According to DFT (PBEsol), a (100) slab of Sn2Pd2La in C2/m (d_slab = 8.4 Å) has an E_vac − EF of 4.1 eV.
According to DFT-LDA, ZnPb3STe3 in Amm2 has an average volume per atom of 30 A^3/atom.
At the SOGGA level, a neutral Zn-site vacancy (V_Zn) in ZnZrY in Cmcm (36 atoms per supercell) shows a mean density of states in a window of roughly ±0.4 eV centred on EF of 0.920 states/eV per atom.
At the DFT (PBEsol) level, a (001) slab of CrLiGe2O6 in C2/c (d_slab = 10.2 Å) shows a CBM depth below vacuum of 5.2 eV.
According to DFT (PBEsol), a (110) slab of ordered InAs0.5Sb0.5 in Pmc21 (d_slab = 7.7 Å) has a computed band gap of 0.8 eV. In experiments on InAs0.5Sb0.5 (alloy, zinc blende, F-43m), the band gap is 0.11 eV (film, 5 K, magneto-infrared transmission).
At the DFT (r2SCAN) level, the (10-10) surface of K2UF6 in P-62m (11.3 Å film) shows an ionisation energy of 3.5 eV.
At the DFT (PBEsol) level, Ga2Cu4AgLiS8 in Amm2 shows an average volume per atom of 18 A^3/atom.
At the hybrid DFT (HSE06) level, a (110) slab of Sb3Te2Se2 in C2/m (d_slab = 12.2 Å) shows a mean density of states in a window of roughly ±0.2 eV centred on EF of 0.214 states/eV per atom.
According to optB88-vdW, Zn on the Ge site (Zn_Ge) (next to 4 Ni, 4 Pd and 1 Ti) in Ni2PdTiGe2 in P4mm (substitution level 1/8) has a mean density of states in a window of roughly ±0.4 eV centred on EF of 0.905 states/eV per atom, a net spin magnetisation per cell of 0.027 Bohr magnetons and a highest spin magnetic moment among all atomic sites of 0.003 Bohr magnetons.
At the hybrid DFT (HSE06) level, Ag on the Au site (Ag_Au) in Au3FrSe2 in P-3m1 (substitution level 1/18) (remark: doubtful: it relaxed to a cell whose proportions differ from the given one's by over 8%) shows a substitutional energy of -0.1 eV.
At the DFT-LDA level, MgCaP2TeSe5 in P1 (remark: doubtful: it includes the strain energy of another functional's geometry) shows an E_mix (ref. CaMgP2Se6 and CaMgP2Te6, both R3) of 6.928 meV per atom.
At the DFT-LDA level, a neutral native Si interstitial (Si_i) in AgLaCaSi3 in Fmmm (24 atoms per supercell) shows a mean density of states in a window of roughly ±0.4 eV centred on EF of 0.398 states/eV per atom.
At the hybrid DFT (HSE06) level, Ag on the Ca site (Ag_Ca) in Ti2CaO4 in Cmcm (substitution level 1/6) shows a mean density of states in a window of roughly ±0.4 eV centred on EF of 0.124 states/eV per atom.
According to DFT (r2SCAN), a (10-10) slab of InAuNi2 in P6mm (d_slab = 14.6 Å) has a surface energy per unit area of 1.3 J m⁻².
According to DFT (r2SCAN), Co3PtGe4 in Pm has a density ρ of 10.00 g/cm^3, a ⟨dNN⟩ of 2.355 Å, a lattice constant a of 5.341 Å, a cell parameter along the b axis of 3.370 Å, a c lattice constant of 6.110 Å and a lattice angle β of the conventional cell of 90.41 degrees.
At the PET-MAD-S 1.6 (machine-learned potential) level, Pt substituting for Ir (4-fold site) in Mg2TiIr5B2 in P4/mbm (1 in 20) shows a substitutional energy of 0.1 eV.
According to SOGGA, a (100) slab of BiInMg2 in Pmmn (d_slab = 10.5 Å) has a computed band gap of 0.0 eV.
At the PET-OMat-S (machine-learned potential) level, a (010) slab of HgCd4S3Te2 in Cm (d_slab = 6.5 Å) shows a surface energy per unit area of 0.2 J m⁻².
According to DFT (r2SCAN), Sn on the Mn site (Sn_Mn) in MnLi2Br5 in Cm (substitution level 1/4) has a lattice constant a of 10.53 Å, a cell parameter along the b axis of 8.535 Å, a c lattice constant of 6.181 Å, a doped-site bond distance d_avg, averaged over the 5 nearest neighbours of 2.566 Å and a change in cell volume per atom of 2.816 %.
At the DFT (r2SCAN) level, In on the Ta site (In_Ta) in tantalum pentoxide (Ta2O5) in Pmmn (doped with 12.5% indium) (remark: doubtful: the cell isn't fully relaxed) shows a net spin magnetisation per cell of 2 Bohr magnetons and a highest spin magnetic moment among all atomic sites of 0.771 Bohr magnetons.
According to OFR2, a (0001) slab of ruthenium (Ru) in R-3m (d_slab = 10.7 Å) has a surface energy per unit area of 2.8 J m⁻².
According to hybrid DFT (HSE06), a (11-20) slab of CaSb in R3m (d_slab = 9.7 Å) has a computed band gap of 0.4 eV.
At the DFT (PBEsol) level, a neutral Co-site vacancy (V_Co) in Ni3CoFe2 in Cmmm (pure-element reservoirs, 36-atom supercell) shows an energy of formation of 1.9 eV.
According to r2SCAN+rVV10, Pt on the Si site (Pt_Si) in orthorhombic magnesium silicon nitride in Pna21 (substitution level 1/8) has a net spin magnetisation per cell of 2 Bohr magnetons and a highest spin magnetic moment among all atomic sites of 0.827 Bohr magnetons.
At the DFT (PBEsol) level, Mn substituting for Zn in ZnTe in F-43m (1 in 16) shows a substitutional energy of 1.0 eV.
At the DFT (r2SCAN) level, a neutral Ni-on-Nb antisite defect (Ni_Nb) in NiNb2Si2 in Immm (35 atoms per supercell) shows a mean density of states in a window of roughly ±0.4 eV centred on EF of 0.390 states/eV per atom.
According to DFT (r2SCAN), Nb on the U site (Nb_U) in UNa4O5 in I4/m (substitution level 1/4) (remark: doubtful) has a net spin magnetisation per cell of 0.244 Bohr magnetons and a highest spin magnetic moment among all atomic sites of 0.046 Bohr magnetons.
At the DFT (PBEsol) level, the (100) surface of beta-ZrSi in Cmcm (11.2 Å film) shows a mean density of states in a window of roughly ±0.2 eV centred on EF of 0.648 states/eV per atom.
According to MACE-MPA-0+D3(BJ) (machine-learned potential), a neutral Pt-on-Zr antisite defect (Pt_Zr) in PtZr2S6 in P-3m1 (pure-element reservoirs, 36-atom supercell) has an energy of formation of 4.7 eV.
According to DFT (PBEsol), a (101) slab of La2Sb in P4/nmm (d_slab = 16.4 Å) has a surface energy per unit area of 1.0 J m⁻².
According to hybrid DFT (HSE06), Ga2Se2Te in I41md has a lattice constant a of 7.359 Å and a c lattice constant of 10.90 Å. When it is measured, a = 7.261, c = 10.72 Å (diffraction).
At the DFT (r2SCAN) level, Sb on the Ca site (Sb_Ca) in Cu2CaO3 in Pmmn (substitution level 1/8) (remark: doubtful) shows a substitutional energy of 4.8 eV.